When Co₂Al₂Si (P-3m1, no. 164) (uniaxial strain ε = +1% along [0001]) is calculated with r²SCAN+rVV10, the cell volume per atom is 12.7 Å³ per atom.
We ran optB88-vdW on Pb₂CdSnS₄ (R3m, no. 160) and found that its cell volume per atom is 25.5 Å³ per atom.
When NbTiSi (Fmmm, no. 69) is calculated with PBEsol, the cell volume per atom is 15.6 Å³ per atom.
When Ca₂HfZrSbP₃ (Pm, no. 6) is calculated with PBEsol, the cell volume per atom is 21.9 Å³ per atom.
We ran MACE-MPA-0 (machine-learned potential) on titanium orthosilicate (P6₃mc, no. 186) and found that its cell volume per atom is 20.8 Å³ per atom.
When CsRb5Au2Br4 (C2/m) (-0.5% biaxial strain in the (001) plane) is calculated with r2SCAN, the cell volume per atom is 42.8 Å³ per atom.
When Rh₅PtAu₂Zn₄ (I4/mmm, no. 139) is calculated with PET-OMAD-S (machine-learned potential), the cell volume per atom is 13.9 Å³ per atom.
When CrB-type vanadium monoboride (uniaxial strain ε = -0.8% along [010]) is calculated with HSE06, the cell volume per atom is 8.8 Å³ per atom. Experimentally, unstrained VB (Cmcm) has a volume of 9.43 Å³/atom (diffraction).
We ran r2SCAN on PbHg₂MgTe₄ (I-4, no. 82) and found that its cell volume per atom is 38.0 Å³ per atom.
When TlLaF4 (P4/mmm) is calculated with PET-MAD-S 1.6 (machine-learned potential), the cell volume per atom is 18.3 Å³ per atom.
When NbMnRuIr (F-43m, no. 216) (+1% biaxial strain parallel to (111)) is calculated with PET-OMat-S (machine-learned potential), the cell volume per atom is 15.5 Å³ per atom.
We ran PBEsol on nickel monoboride (Pnma, no. 62) and found that its cell volume per atom is 7.9 Å³ per atom. Measurements on NiB (Cmcm) find a volume of 8.02 Å³/atom (diffraction).
We ran r2SCAN on RbLiZnO₂ (C2/m, no. 12) and found that its cell volume per atom is 13.6 Å³ per atom.
We ran PBEsol on HfPdCuIn (F-43m, no. 216) (+3% biaxial strain parallel to (110)) and found that its cell volume per atom is 17.1 Å³ per atom.
When AlB₂N₃ (P3m1, no. 156) (+2% biaxial strain parallel to (11-20)) is calculated with r2SCAN, the cell volume per atom is 7.6 Å³ per atom.
We ran optB88-vdW on beta-niobium hemicarbide and found that its cell volume per atom is 14.3 Å³ per atom.
When Zn4AsPN6 (Cm) is calculated with PBEsol, the cell volume per atom is 10.9 Å³ per atom.
We ran PBEsol on CaMnF₆ (R-3, no. 148) (remark: doubtful: two programs disagree under PBEsol) and found that its cell volume per atom is 14.8 Å³ per atom.
We ran PET-OMAD-S (machine-learned potential) on In3Ga5As8 (R3m) and found that its cell volume per atom is 24.8 Å³ per atom.
We ran PET-MAD-S 1.6 (machine-learned potential) on Ga₃PAs₂ (Imm2, no. 44) and found that its cell volume per atom is 21.9 Å³ per atom.
We ran PBEsol on LuAl₂N₃ (Imm2, no. 44) and found that its cell volume per atom is 12.2 Å³ per atom.
When ordered GaBr₀.₂₅Cl₀.₇₅ (Cm, no. 8) is calculated with rVV10, the cell volume per atom is 27.1 Å³ per atom.
When zircon-type yttrium vanadate is calculated with CHGNet 0.3.0 (machine-learned potential), the cell volume per atom is 13.9 Å³ per atom. Experimentally, YVO4 (I41/amd) has a volume of 13.28 Å³/atom (diffraction).
We ran PBEsol on Pd₂B (Pnnm, no. 58) (uniaxial strain ε = -1% along [001]) and found that its cell volume per atom is 12.4 Å³ per atom. In the lab, unstrained Pd2B (Pnnm) shows a volume of 12.47 Å³/atom (diffraction).
When ordered HgS₀.₅Se₀.₅ (P-4m2, no. 115) is calculated with PBEsol, the cell volume per atom is 27.1 Å³ per atom.
When MgI2 (R-3m) is calculated with LDA, the cell volume per atom is 32.2 Å³ per atom. In experiments on MgI2 (P-3m1), the volume is 34.18 Å³/atom (150 K, diffraction).
We ran PET-OMat-S+D3(BJ) (machine-learned potential) on Li₂HgGeS₂Se₂ (C2, no. 5) and found that its cell volume per atom is 22.2 Å³ per atom.
When ZrSc3Mo6Cr2 (R3m) is calculated with BEEF-vdW, the cell volume per atom is 17.5 Å³ per atom.
When In2GaBBi2Sb2 (Pmm2) is calculated with HSE06, the cell volume per atom is 30.2 Å³ per atom.
We ran HSEsol on MgPd3Ag2 (P-3m1) and found that its cell volume per atom is 15.5 Å³ per atom.
When HgAsOSe (C2, no. 5) is calculated with r2SCAN (remark: doubtful: it relaxed to a cell whose proportions differ from the given one's by over 8%), the cell volume per atom is 23.3 Å³ per atom.
We ran SevenNet-0 (machine-learned potential) on TiNbO₄ (I-4m2, no. 119) (uniaxial strain ε = -1% along [001]) and found that its cell volume per atom is 12.6 Å³ per atom.